According to r2SCAN, rhombohedral PtPd3Bi8 (R-3) has a V/N of 25.9 Å^3/atom.
According to LDA, cubic Ni4SnGeS8 (F-43m) has a V/N of 16.6 Å^3/atom.
According to LDA, K2Pb2Ge2O7 (P-3) has a V/N of 16.7 Å^3/atom.
At the PBEsol level, LaPt4CuAlGa (P2/m) shows a V/N of 17.0 Å^3/atom.
At the MACE-MPA-0 (machine-learned potential) level, monoclinic Sr2CaIn2As4 (C2/m) shows a V/N of 28.1 Å^3/atom.
Experiment gives TiPdGe (P-62m) a volume of 15.52 Å³/atom (293 K, diffraction). According to PBEsol, hexagonal TiPdGe (P-62m) has a V/N of 15.2 Å^3/atom.
According to vdW-DF3-opt1, tetragonal TaW3Mo2 (P4/mmm) has a V/N of 15.9 Å^3/atom.
At the PET-OMAD-S (machine-learned potential) level, PtAu3 (I4/mmm) shows a V/N of 16.4 Å^3/atom.
At the PBEsol level, tetragonal Pt8Te (I4/mmm) shows a V/N of 15.7 Å^3/atom.
In the lab, SrGe (Cmcm) shows a volume of 28.46 Å³/atom (diffraction). At the r2SCAN+SOC level, CrB-type strontium monogermanide shows a V/N of 28.8 Å^3/atom.
According to MACE-MPA-0 (machine-learned potential), orthorhombic BaRu2Ge2 (Fddd) has a V/N of 22.2 Å^3/atom.
At the MEAM (force field) level, monoclinic Pt5Ni4 (C2/m) shows a V/N of 13.3 Å^3/atom.